Calculations on NaLiTaNbO6 in #146 (-0.5% uniaxial strain along [1-100]) with PBE0@PBE yield a theoretical minimum direct energy gap of 5.813 eV. Calculations on Ga2Al3BN6 in #156 with DFT (PBE) yield an atomic volume of 10.3 Å^3/atom. With PET-OMAD-S (machine-learned potential), we obtain for L12 AuCu3 in Pm-3m a modulus of rigidity (Hill average) of 48.43 GPa, a polycrystalline Young's modulus (Hill) of 131.3 GPa, an elastic stiffness coefficient c11 of 191.4 GPa, an elastic stiffness coefficient c12 of 131.0 GPa and an elastic stiffness coefficient c44 of 66.40 GPa. Experimentally, AuCu3 (Pm-3m) has a C11 of 190.7 GPa (single crystal), a C12 of 135 GPa (L1_2, single crystal, 298 K) and a C44 of 68 GPa (L1_2, single crystal, 298 K). Experimentally, AuCu3 (fcc, Fm-3m) has a Young's modulus of 114.74 GPa (polycrystal). With DFT (PBEsol), we obtain for CuAgCr2Ti2S8 in #44 (+2% uniaxial strain along [100]) a maximum local spin moment of 2.705 μB, a strain energy Es of 2.037 meV atom⁻¹ and a uniaxial tensile stress (negative in compression) of 1.918 GPa. Calculations on Ni10Zn3Si3 in #38 (-0.75% biaxial strain in the (010) plane) with DFT-LDA yield a theoretical band-gap energy of 0.00 eV. With DFT (PBE), we obtain for Ge5Sn3 in #156 (-3% biaxial strain in the (11-20) plane) a relative change in the (11-20) interplanar spacing of 2.008 %. Calculations on fcc aluminum with DFT (PBEsol) yield a bulk modulus B0 of 83 GPa. When it is measured, the bulk modulus is 76 GPa (fcc, 298 K, from elastic constants). With MACE-MPA-0 (machine-learned potential), we obtain for Al6N5P in #8 a formation enthalpy of -1.18 eV/atom. With DFT (PBEsol), we obtain for V2O5 in C2/m (on the lattice of Ta2O5) (remark: doubtful: it relaxed to a cell whose proportions differ from the given one's by over 8%; without LO-TO splitting) a highest phonon wavenumber at q = 0 (without LO–TO splitting) of 939 cm-1. Experimentally, unstrained V2O5 (Pmmn) has a highest zone-centre phonon of 992 cm⁻¹ (Raman spectroscopy). With DFT (PBEsol), we obtain for In3GaP4 in #25 a modulus of rigidity (Hill average) of 36.16 GPa, a polycrystalline Young's modulus (Hill) of 92.59 GPa, a VRH Poisson's ratio of 0.280, a theoretical Vickers hardness (Hv, empirical model) of 5.459 GPa and a longitudinal wave velocity of the polycrystalline aggregate of 5.043 km/s. With DFT (PBEsol), we obtain for Sr2H2ClBr in P4mm an a-axis length of 4.112 Å, a lattice parameter c of 7.076 Å, a density of 4.060 g/cc, a mean nearest-neighbour (NN) spacing of 2.678 Å, a shortest bond length from H to its first coordination sphere of 2.459 Å and a distance from H to its farthest first-shell neighbor of 2.484 Å. With DFT (PBE), we obtain for InAlN2 in P3m1 (+2% biaxial strain in the (0001) plane) a theoretical minimum direct energy gap of 0.943 eV. As measured, Al0.5In0.5N (alloy, wurtzite, P63mc) has an optical gap of 2.56 eV (film, sputtered on sapphire, degenerate n-type 10^20-10^21 cm-3, Burstein-Moss shifted).